Calculated properties

## tetragonal ZrTiCo2Bi2 (P-4m2, #115)
HSE03 results
computed bandgap: 1.06 eV

## wurtzite copper monoiodide, +3% uniaxial strain along [0001], other dimensions held
MS2 results
computed bandgap: 1.34 eV
experiment: unstrained CuI (γ, cubic, F-43m): band gap 3.12 eV (direct, at low temperature)

## monoclinic GeSi2O6 (C2, #5), +2.4% biaxial strain in the (010) plane
LDA results
computed bandgap: 4.61 eV

## tetragonal YAlGa2N4 (I-4, #82), -0.8% uniaxial strain along [001]
HSE06@PBE results
computed bandgap: 3.22 eV

## TlScF4 (P4/mmm), +1% uniaxial strain along [001]
PBEsol results
computed bandgap: 4.40 eV

## monoclinic KFeTe2 (C2/c, #15)
HSE06 results
computed bandgap: 1.25 eV

## tetragonal ordered MgS0.8Se0.2 (I4/mmm, #139)
PBEsol results
computed bandgap: 2.54 eV

## rhombohedral NaGeI3 (R3m, #160)
HSE06@PBE results
computed bandgap: 1.46 eV

## NaCl-type argentous fluoride
r2SCAN+D4 results
computed bandgap: 0.00 eV
experiment: band gap 2.8 eV (rocksalt, indirect)

## rhombohedral Ru4Ge3Pb (R3, #146)
PW91 results
computed bandgap: 0.00 eV

## In3GaTe2Se2 (P3m1), +3% biaxial strain in the (0001) plane
HSE06@PBE results
remark: doubtful: the step to a band edge, which was taken from another method's bands, may not hold here
computed bandgap: 0.00 eV

## tetragonal HfWO5 (I4mm, #107)
AM05 results
computed bandgap: 1.53 eV

## orthorhombic silicon(IV) sulfide
HSE06@PBE results
computed bandgap: 3.70 eV

## chalcopyrite zinc silicon diarsenide
HSE06@PBE results
computed bandgap: 1.77 eV
experiment: band gap 1.7 eV

## trigonal Pb2Si4C3Ge3 (P3m1, #156), at 1 GPa
optB88-vdW results
computed bandgap: 0.00 eV

## cubic CsI (caesium iodide) (Fm-3m, #225), -1.5% biaxial strain in the (001) plane
GW (G0W0@PBE) results
computed bandgap: 6.00 eV
experiment: unstrained CsI (Pm-3m): band gap 6.4 eV

## chalcopyrite cadmium tin diphosphide (I-42d, #122), on the lattice of CdSnAs2
PBE results
computed bandgap: 0.00 eV
experiment: unstrained CdSnP2 (I-42d): band gap 1.17 eV

## SnSiGeO6 (P1), -4.5% biaxial strain in the (001) plane, other dimensions held
PBE results
computed bandgap: 2.94 eV

## tetragonal Sr2Fe2OS2F2 (I4/mmm, #139), spins ferromagnetic
PBEsol results
computed bandgap: 0.00 eV

## wurtzite aluminium antimonide (P6_3mc, #186), +1.6% biaxial strain in the (0001) plane
GW (G0W0@PBE) results
computed bandgap: 1.21 eV
experiment: unstrained AlSb (phase not stated): band gap 1.6 eV (indirect, conduction minimum near X)

## hexagonal LiGaC (P6_3/mmc, #194)
GW (G0W0@LDA) results
computed bandgap: 1.86 eV

## BiFeO3 (R3m), at 16 GPa
PBEsol results
computed bandgap: 0.00 eV

## SnGeC14 (Imm2)
PBE results
computed bandgap: 0.00 eV

## rhombohedral InAlPSb (R3m, #160)
r2SCAN0 results
computed bandgap: 1.52 eV

## GaIn2Sb3 (P3m1)
RPBE results
computed bandgap: 0.00 eV

## GaP (R-3m)
HSE06+D3(BJ) results
computed bandgap: 1.54 eV
experiment: GaP (zinc blende, F-43m): band gap 2.26 eV (indirect)

## hexagonal WMo3Se4Te4 (P-6m2, #187)
HSE03 results
remark: doubtful: the step to a band edge, which was taken from another method's bands, may not hold here
computed bandgap: 0.00 eV

## CaGeSe3, atomically thin sheet
LDA results
computed bandgap: 0.00 eV

## triclinic Ag2Ga2SeS3 (P1, #1), -1.2% biaxial strain in the (001) plane
PBE0 results
computed bandgap: 0.00 eV

## cubic Ba3NP (Pm-3m, #221)
revTPSS results
computed bandgap: 0.00 eV

## orthorhombic ZrGeTe4 (Cmc2_1, #36), +0.75% shear strain between [100] and [001]
r2SCAN+D3(BJ) results
computed bandgap: 0.47 eV
experiment: ZrGeTe4 (Cmc21): optical gap 0.5 eV (roughly, an indirect gap, at room temperature, from a Tauc plot, on bulk flakes)

## tetragonal HfZr2CN2 (I4mm, #107)
PW91 results
computed bandgap: 0.00 eV